{"compound": "Bi2SbAsSe3Te3", "space_group": "Pm, No. 6", "method": "PBE+D3", "remark": "doubtful: it includes the strain energy of another functional's geometry", "formation energy [eV per atom]": -0.22}
{"compound": "3R-MoSSe", "space_group": "R3m, No. 160", "method": "PET-OMat-S+D3(BJ) (machine-learned potential)", "formation energy [eV per atom]": -0.84}
{"compound": "Hf3TiSi2Ge2", "space_group": "Fmmm", "method": "PET-OMat-S (machine-learned potential)", "formation energy [eV per atom]": -0.45}
{"compound": "ordered In0.4Ga0.2Al0.4As", "space_group": "R3m, No. 160", "method": "DFT-LDA", "remark": "doubtful: it includes the strain energy of another functional's geometry", "formation energy [eV per atom]": -0.33}
{"compound": "CoNiPd2Ge2Si2", "space_group": "Pm, No. 6", "method": "GGA-PBE", "formation energy [eV per atom]": -0.39}
{"compound": "HfZrSi2", "space_group": "P21/m", "method": "GGA-PBE", "formation energy [eV per atom]": -0.88}
{"compound": "beta-NaS", "space_group": "P63/mmc", "method": "SevenNet-l3i5 (machine-learned potential)", "formation energy [eV per atom]": -0.84, "experiment": "formation enthalpy -398 kJ/mol for Na2S2 (powder, 298.15 K, experimental value quoted from the National Bureau of Standards tables)"}
{"compound": "ordered Hf0.5Ti0.5SiC2", "space_group": "P3m1, No. 156", "method": "MACE-MPA-0+D3(BJ) (machine-learned potential)", "formation energy [eV per atom]": 0.01}
{"compound": "TaNb3P4", "space_group": "Cm", "method": "GGA-PBEsol", "formation energy [eV per atom]": -1.09}
{"compound": "ThHf3Pd12", "space_group": "P-3m1", "method": "r²SCAN", "formation energy [eV per atom]": -0.88}
{"compound": "SnSb2Se2Te2", "space_group": "R3m, No. 160", "method": "rVV10", "formation energy [eV per atom]": -0.25}
{"compound": "ordered Sb2Se1.5S1.5", "space_group": "C2/m, No. 12", "method": "PBEsol+D3", "formation energy [eV per atom]": -0.33}
{"compound": "YBiSbO4Br", "space_group": "I4/mmm, No. 139", "method": "GGA-PBEsol", "formation energy [eV per atom]": -2.09}
{"compound": "ordered Sc0.6Ga0.2Al0.2N", "space_group": "Cm, No. 8", "method": "GGA-PBEsol", "formation energy [eV per atom]": -1.50}
{"compound": "NbWSe4", "space_group": "Pmmn, No. 59", "system": "2D sheet, 1L nanosheet", "method": "GGA-PBE", "remark": "doubtful: it includes the strain energy of another functional's geometry", "formation energy [eV per atom]": -0.69}
{"compound": "Zr2TiPdSi4", "space_group": "Pm, No. 6", "method": "r²SCAN", "formation energy [eV per atom]": -0.67}